Calculated properties

Cr2NbSe5S [Cm, No. 8] (-0.5% strain applied along the [010] axis) was studied in r²SCAN+rVV10, where its D(E) averaged from about 0.2 eV below to about 0.2 eV above EF equals 0.311 states/eV per atom, its DOS spin polarization near EF equals 40.70 % and its maximum spin magnetic moment on a single atom equals 2.880 μB.
Cd2BaCs2Te4 [C2/m, No. 12] was studied in PBEsol+D3(BJ), where its calculated bandgap equals 1.13 eV.
Within r2SCAN meta-GGA, In7GaAs4Bi4 [Pm, No. 6] is found to have a heat of formation of -0.18 eV per atom.
Within r2SCAN meta-GGA, WIrO4 [I41md, No. 109] (+0.8% strain applied along the [100] axis) is found to have a V/N of 11.2 Å³/atom.
Within DFT-LDA, Ta5Sc [Cm, No. 8] (pressurized to 1 GPa) is found to have a D(E) averaged from about 0.2 eV below to about 0.2 eV above EF of 1.135 states/eV per atom.
VCdF6 [Fm-3m, No. 225] (spin polarization neglected) was studied in GGA-PBEsol, where its ΔE with respect to the FM-initialized state equals 240.2 meV per V atom.
Ag3Ca4Ge [R-3m, No. 166] (pressurized to 1.5 GPa) was studied in r2SCAN meta-GGA, where its a-axis length equals 5.105 Å, its unit cell dimension c equals 25.35 Å, its density equals 4.846 g cm⁻³, its average nearest-neighbor distance ⟨dNN⟩ equals 3.097 Å, its shortest Ca–X distance (X in the first shell) equals 3.075 Å and its distance from calcium to the furthest atom in its first coordination sphere equals 3.622 Å.
Within HSE06 hybrid DFT, Ga5NiTaTi [P4/mmm, No. 123] (using the TiTaNiAl5 cell parameters) is found to have a D(E) averaged from about 0.2 eV below to about 0.2 eV above EF of 0.369 states/eV per atom, a DOS spin polarization near EF of -16.89 % and a maximum spin magnetic moment on a single atom of 1.075 μB.
Pt [R-3m] (+2% biaxial strain in the (0001) plane) was studied in r2SCAN meta-GGA, where its V/N equals 15.6 Å³/atom. When unstrained Pt (Fm-3m) is measured, the volume is 15.08 Å³/atom (diffraction).
Within HSE06 hybrid DFT, Cd4Mg2Se2S3Te [Cm, No. 8] is found to have a calculated bandgap of 1.82 eV.
Within HSE06 hybrid DFT, Pb4S3 [R-3m, No. 166] is found to have a V/N of 27.3 Å³/atom.
Within HSE06 hybrid DFT, Cu3AsS4 [P-43m, No. 215] (+2% biaxial strain parallel to (111), zero out-of-plane strain) is found to have a D(E) averaged from about 0.2 eV below to about 0.2 eV above EF of 0.117 states/eV per atom.
Cs3MoO3H3 [R3] (+2% uniaxial strain along [1-100], other dimensions held) was studied in GGA-PBEsol (remark: doubtful), where its mh* (harmonic average over directions) equals 8.248 mₑ.
Within GGA-PBEsol, Pb2BaTl2Te4 [C2/m, No. 12] is found to have an average of the 14 shortest interatomic distances from the Tl site of 3.908 Å.
Within r2SCAN meta-GGA, NpRh2Ge2 [I4/mmm] (+0.5% biaxial strain in the (110) plane) is found to have a net magnetization of 0.87 μ_B/atom.
Ti2Ni4CdGa [P4/mmm] was studied in HSE06 hybrid DFT (remark: doubtful: the k-mesh, or the interpolation on it, may be too coarse), where its D(E) averaged from about 0.2 eV below to about 0.2 eV above EF equals 0.507 states/eV per atom.